monoclinic H₄CoO₂Br₂ (C2/m) was studied in M08-SO, where its maximum local spin moment equals 2.705 μ_B.
ludlockite PbFe₄As₁₀O₂₂ (-0.5% biaxial strain parallel to (001)) was studied in DFT (LDA) (remark: not the ground state), where its maximum local spin moment equals 4.135 μ_B.
Within PBE+U, orthorhombic thallium manganese aluminum fluoride Tl₂MnAlF₇ (Imma) is found to have a maximum local spin moment of 4.690 μ_B.
Within hybrid DFT (HSE06), monoclinic vanadium chromium telluride V₂CrTe₆ (C2/m) is found to have a maximum local spin moment of 3.229 μ_B.
Within DFT-PBEsol, monoclinic MgV₂P₂O₁₀ (C2/m) is found to have a maximum local spin moment of 0.673 μ_B.
Within rMS-RPBEl, MnBAsO (Pmc21) (at 6 GPa) is found to have a maximum local spin moment of 3.482 μ_B.
triclinic C₁₀H₆Cl₂CuI₄N₂ (P-1) was studied in rVV10, where its maximum local spin moment equals 0.511 μ_B.
Within DFT (r2SCAN), cubic Ni₃Pb intermetallic (Pm-3m) (keeping the Pd₃Pb lattice) is found to have a maximum local spin moment of 0.613 μ_B.
Within PBEsol+SOC, BaFeSb2O6 (R3) is found to have a maximum local spin moment of 3.659 μ_B and a max. abs. orbital moment on a single atom of 0.027 μ_B.
Within PBEsol+U, orthorhombic zirconium chromium antimonide ZrCrSb (Pnma) is found to have a maximum local spin moment of 3.853 μ_B.
Within WC, rhombohedral Cu₂Cr₃SbSe₈ (R-3m) (120-degree spin ordering) is found to have a maximum local spin moment of 2.561 μ_B and an E − E(FM start) of 56.98 meV per Cr atom.
wolframite-type nickel molybdate (P2/c) (+1.6% uniaxial deformation along [010], cell otherwise fixed) was studied in hybrid DFT (HSE06), where its maximum local spin moment equals 1.738 μ_B, its energy relative to the unstrained structure equals 1.736 meV atom⁻¹ and its tension-positive uniaxial stress equals 3.616 GPa. Measurements on unstrained NiMoO4 (C2/m) find an ordered moment of 1.62 μB (for Ni, 1.5 K, neutron powder diffraction).
Within hybrid DFT (HSE06), rhombohedral manganese aluminum titanium oxide MnAl₂TiO₆ (R3) (biaxially strained by +1% in the (0001) plane, cell otherwise fixed) (remark: not the ground state) is found to have a maximum local spin moment of 4.333 μ_B, an energy relative to the unstrained structure of 3.390 meV atom⁻¹ and an avg. in-plane stress (+ = tension) of 5.607 GPa.
Within DFT-PBEsol, rhombohedral CrSbF₆ (R-3) (keeping the MoSbF₆ lattice) is found to have a maximum local spin moment of 2.719 μ_B.
Within PBEsol+U+D3(BJ), monoclinic UCu₂P₂O₁₀ (C2/m) (+3% biaxial strain parallel to (010)) is found to have a maximum local spin moment of 0.607 μ_B.
trigonal lithium chromium selenide LiCrSe₂ (P-3m1) was studied in DFT (LDA), where its maximum local spin moment equals 2.783 μ_B.